Simulation summary

We ran SevenNet-l3i5 (machine-learned potential) on Sr2HfPbO6 (Fm-3m) and found that its longitudinal acoustic velocity (polycrystalline average) is 5.494 km s⁻¹, its transverse elastic wave velocity in the polycrystal is 3.014 km s⁻¹ and its Debye temperature from elastic constants is 406.5 K.
We ran MACE-MPA-0 (machine-learned potential) on Ti5C2N3 (#166) (ε_biax = -2% in the (0001) plane) and found that its energy difference ΔE with respect to the unstrained lattice is 15.17 meV/atom and its half-trace of the in-plane stress tensor (compression negative) is -12.77 GPa.
When Co2PtPdSi2 (#115) (uniaxial [001] strain of +1.5%) is calculated with revPBE, the density of states within about 0.2 eV of the Fermi energy is 0.523 states/eV per atom.
When KMgAs (#129) is calculated with PET-OMAD-S (machine-learned potential) (remark: without LO-TO splitting), the highest-frequency Γ mode without LO–TO splitting is 292 1/cm.
We ran DFT-LDA on Ga3NAs2 (P3m1) and found that its density of states within about 0.2 eV of the Fermi energy is 0.097 states/eV per atom.
When CoZnO2 (#156) (FM spin arrangement) is calculated with r2SCAN meta-GGA, the magnetic moment is 0.75 Bohr magnetons per atom.
We ran DFT (PBEsol) on Ir4Mn3Al (#229) (remark: without LO-TO splitting) and found that its highest-frequency Γ mode without LO–TO splitting is 320 1/cm.
When Hf2Si3N5 (#139) is calculated with PET-OMat-S (machine-learned potential), the lowest zone-center optical phonon frequency (negative if imaginary) is -313.6 1/cm.
We ran DFT (PBEsol) on AuGa2 (Fm-3m) and found that its mean atomic volume is 18.9 Å³ per atom. Experimentally, it has a volume of 18.57 Å³/atom (diffraction).
When 6H-CdI2 (P3m1) is calculated with SevenNet-l3i5+D3(BJ) (machine-learned potential), the total energy with respect to the R3m structure is 0.00 meV/atom.
When NbWO4 (Cmmm) is calculated with PET-OMAD-S (machine-learned potential), the Voigt–Reuss–Hill shear modulus is 116.0 GPa and the Young's modulus (Voigt–Reuss–Hill average) is 303.4 GPa.
We ran HSE06@PBE on Ge3Si3N8 (R3) (-0.5% uniaxial strain along [0001]) and found that its calculated bandgap is 4.34 eV.